Computed values

Q: What does r²SCAN+U give for rutile CrO2?
A: The local spin moment on Cr is 1.91 Bohr magnetons.

Q: What does HSE06+D3 give for SmCrO3 (space group Pnma) (remark: 4f moments left out)?
A: The local spin moment on Cr is 2.38 Bohr magnetons.

Q: What does rev-vdW-DF2 give for CrF3 (space group R-3c)?
A: The local spin moment on Cr is 2.32 Bohr magnetons.
As measured, CrF3 (R-3c) has an ordered moment of 3 μB (rhombohedral VF3 type, for Cr, neutron diffraction).

Task: estimate the optB86b-vdW result for AlB2-type CrB2 (space group P6/mmm).
Answer: local spin moment on Cr 1.17 Bohr magnetons
As measured, CrB2 (P6/mmm) has an ordered moment of 0.5 μB (hexagonal C32 (AlB2-type), single crystal, for Cr, neutron scattering).

Task: estimate the LAK result for CrP4 (space group C2/c).
Answer: local spin moment on Cr 2.11 Bohr magnetons

Q: What does r²SCAN+U give for kosmochlor (NaCrSi2O6)?
A: The local spin moment on Cr is 2.42 Bohr magnetons.
In experiments on it, the ordered moment is 2.3 μB (for Cr).

Q: What does PBE+U give for rocksalt CrN (space group Fm-3m, no. 225)?
A: The local spin moment on Cr is 2.50 Bohr magnetons.
When it is measured, the ordered moment is 2.4 μB (for Cr, in the orthorhombic phase below the Néel point, by neutron diffraction).

Q: What does r²SCAN+rVV10 give for LiCrGe2O6 (space group P21/c, no. 14)?
A: The local spin moment on Cr is 2.35 Bohr magnetons.
When LiCrGe2O6 (P21/c) is measured, the ordered moment is 2.33 μB (monoclinic pyroxene, low-temperature, powder, for Cr, neutron diffraction).